First-principles data

- GaHgSbTe [R3m, #160], (11-20)-oriented surface: DFT (r2SCAN) ionisation energy 4.90 eV
- Zr4N5 [C2/m, #12]: OFR2 ρ 6.12 g/cm3, density of states at the Fermi level 0.21 per eV per atom
- wurtzite-stannite copper cadmium germanium sulfide [Pmn21, #31]: HSE06+D3 ΔH_f -0.52 eV/atom
- Pd2LaLi3 [P6/mmm, #191], (10-13)-oriented surface: DFT (r2SCAN) electron work function 3.02 eV
- ScBiS2 [P21/m, #11], (11-3)-oriented surface: DFT (r2SCAN) surface energy σ 0.41 J m⁻²
- PtNiMn2Sb2 [R3m, #160]: DFT (r2SCAN) ρ 9.08 g/cm3, formation energy ΔE_cp relative to the most competing phases 11 meV atom⁻¹, atomization energy per atom 4.13 eV/atom, density of states at the Fermi level 0.31 per eV per atom
- Sc4V23PtGe24 [C2]: DFT (r2SCAN) compression modulus 139 GPa
- La4CaN4 [I4/m, #87], (310)-oriented surface: DFT-PBEsol electron work function 2.32 eV
- Ga2Hf [I41/amd, #141]: DFT (r2SCAN) volume 17.1 Å³ per atom; vs measured: volume = 17.36 Å³/atom (diffraction)
- NbScN2 [P63/mmc, #194]: hybrid DFT (HSE06) calculated bandgap 0.43 eV
- KMgBi [P4/nmm]: DFT (r2SCAN) minimum swap energy ΔE_swap over pairs of unlike atoms 2.71 eV
- ordered Sc4.5Al1.5N [P4/mmm, #123]: DFT (r2SCAN) (remark: the magnetic order is undecided) largest site-resolved magnetic moment 0.48 μB, saturation magnetization 0.00 T, absolute DOS spin polarization at E_F 0.00 %, energy by which FM order is favored over the best competing order -2 meV per magnetic atom
- silver tellurite (Ag2TeO3) [P21/c, #14], (100)-oriented surface: r²SCAN+rVV10 depth of the conduction band minimum below the vacuum level in semilocal DFT 3.16 eV, ionisation energy I at the semilocal level 5.25 eV
- Ag2MgSiTe4 [I-4]: hybrid DFT (HSE06) calculated minimum direct band gap 1.80 eV, calculated energy gap including spin-orbit interaction 1.58 eV, ρ 5.14 g/cm3, formation energy ΔE_cp relative to the most competing phases -6 meV atom⁻¹
- BaCaS2 [P4/mmm]: DFT (r2SCAN) ΔH_f -2.31 eV/atom
- Au2S [Pn-3m], (100) surface: DFT (r2SCAN) surface energy σ 0.60 J m⁻²
- AlSr2Ge3 [Pnma, #62]: r²SCAN+rVV10 net magnetic moment μ 0.00 μB per atom
- AuRhLa2 [P21/m, #11], (100)-oriented surface: DFT (r2SCAN) hydrogen adsorption energy calculated with the r²SCAN functional -0.93 eV, ΔE_CO* (r2SCAN) -2.095 eV, atomic hydrogen adsorption energy minus CO adsorption energy from the r²SCAN meta-GGA 1.16 eV
- SnLa2O5 [Pnma, #62]: evGW0 from r²SCAN minimum direct band gap (evGW0) 5.06 eV
- CsCdNO3Cl2 [P63/mmc, #194]: r²SCAN+rVV10 electron effective mass m* 2.11 m_e
- ordered Mg0.2Cd0.8Te [P3m1, #156]: G0W0 with spin-orbit coupling calculated bandgap 1.73 eV
- Sn3BaO4 [P-62c, #190], element: Sn: DFT (r2SCAN) ¹¹⁹Sn IS range over all sites 0.00 mm/s, ¹¹⁹Sn quadrupole splitting 2.31 mm/s
- CaB2C6 [P6/mmm, #191], (0001)-oriented surface: DFT (r2SCAN) molecular H2 adsorption energy (DFT, r2SCAN) -0.22 eV
- Sc31TaAg32 [Im-3m]: DFT-PBEsol G-modulus 31 GPa, Young's modulus 84 GPa
- wurtz-stannite CdAg2GeS4: r²SCAN+rVV10 ρ 4.86 g/cm3, formation energy ΔE_cp relative to the most competing phases -9 meV atom⁻¹, atomization energy per atom 3.43 eV/atom; vs measured: density = 4.8334 g/cm³ (orthorhombic, Pmn2_1, X-ray density)
- CrCd4Ag7Si4S16 [P1, #1]: r²SCANh ΔH_f -0.62 eV/atom
- Ni6La2Ca [P-3m1, #164]: DFT (r2SCAN) G-modulus 31 GPa, Young's modulus 85 GPa
- CuNi3O [Pm-3m, #221]: DFT (r2SCAN) ρ 8.09 g/cm3, formation energy ΔE_cp relative to the most competing phases 313 meV atom⁻¹, atomization energy per atom 4.29 eV/atom, density of states at the Fermi level 0.52 per eV per atom
- Na2Cu(C3H2O3N3)4·6H2O [P-1, #2]: r²SCAN+rVV10 compression modulus 25 GPa
- MgCaS2 [R-3m, #166], (10-14)-oriented surface: DFT (r2SCAN) ionisation energy 5.29 eV
- Pr3GaO6 [Cmc21]: r²SCAN+rVV10 ΔH_f -3.30 eV/atom
- CdZn3Se4 [I-42m]: G0W0 with spin-orbit coupling calculated bandgap 2.29 eV; vs measured: CdZn3Se4 (alloy, F-43m): band gap = 2.46 eV (film, 15 K, photoluminescence)